Computed values

| compound | symmetry | system | lab value | theory | remark | result |
|---|---|---|---|---|---|---|
| CdSe₂Zn(112̄0) slab | P3m1 | film 10.3 angstroms in thickness | - | r2SCAN | - | surface energy per unit area 0.30 J m⁻² |
| B₈MoW | P1̄ | - | - | PBEsol | - | unit cell dimension a 2.950 Å; b-axis lattice constant 4.078 Å; unit cell dimension c 7.604 Å; mass density 7.213 g/cm³; mean nearest-neighbor separation 1.865 Å; W–neighbour distance averaged over the 12 closest atoms 2.276 Å |
| BaHf₂O₆Sr | P4/mmm | - | - | r2SCAN | doubtful: it includes the strain energy of another functional's geometry | formation enthalpy -3.72 eV atom⁻¹ |
| AlIn₂Sb₃ | I4̄m2 | V_Al⁰, pure-element reservoirs, 30-atom supercell | - | PBE | doubtful: it includes the strain energy of another functional's geometry | defect formation enthalpy ΔHf 1.87 eV |
| Sn2SiGe3 | P3m1 | - | - | PET-MAD-S 1.6 (machine-learned potential) | - | C44 27.65 GPa; Poisson's ratio (Voigt–Reuss–Hill average) 0.271; empirical-model Hv 4.561 GPa; polycrystalline longitudinal elastic wave velocity vl 4.361 km/s; transverse elastic wave velocity in the polycrystal 2.446 km/s; θD from the mean sound velocity 271.8 K |
| bismuth oxyselenide | I4/mmm | - | volume 18.49 Å³/atom (diffraction) | PET-OMat-S (machine-learned potential) | - | volume per atom 19.1 Å3/atom |
| Heusler Fe₂SnTi(110) slab | Fm3̄m | film 6.3 angstroms in thickness | - | PBEsol | doubtful | workfunction 4.48 eV |
| Ni2Ga2S4BrCl3 | - | sheet | - | LDA | - | total magnetic moment per atom 0.00 μ_B/atom |
| MgO₄Zn₃ | P3m1 | V_Mg⁰, 32 atoms/cell | - | PBE | - | average outward relaxation of the first-neighbor shell around the defect 0.215 Å; max. displacement of host atoms 0.217 Å |
| WMoSSe3 | Pmn21 | sheet, 4 layers | - | HSE06@PBE | doubtful | electron affinity (EA) 3.32 eV |
| S₄SnZr | P3̄m1 | As_S (site 2 of 4), substituted fraction x = 1/24 | - | PBE+D3(BJ) | - | unit cell dimension a 3.647 Å; unit cell dimension c 23.15 Å; ⟨d⟩ from the doped site to its 3 NNs 2.728 Å; per-atom volume change ΔV/V0 0.420 % |
| Hf2N2O | C2/m | (100) surface, 4.4 Å film | - | PBEsol | - | electron affinity (EA) 3.24 eV |
| Au₂O₄Sr | I4₁/a | Ba_Sr, substituted fraction x = 1/4 | - | rSCAN | - | theoretical largest energy gap near the Fermi level 1.743 eV; theoretical E_gap (HOMO-LUMO) 1.743 eV |
| HfO₈Sn₃ | Pmmm | vanadium on the Sn site (site 2 of 3), substituted fraction x = 1/6 | - | r2SCAN | - | net spin magnetisation per cell 1 μ_B; largest atomic spin magnetic moment 1.010 μ_B |
| rutile GeO2 | P42/mnm | (100) surface, 4.4 Å film | bulk GeO2 (rutile, P42/mnm): optical gap 5.35 eV (direct-allowed transition) | HSE06@PBE | - | theoretical Eg 4.40 eV |
| B4 magnesium monoxide(112̄0) slab | - | film 6.6 angstroms in thickness | MgO (Fm-3m): ionisation energy 6.7 eV (MIES) | r2SCAN+D4 | - | ionization energy 5.86 eV |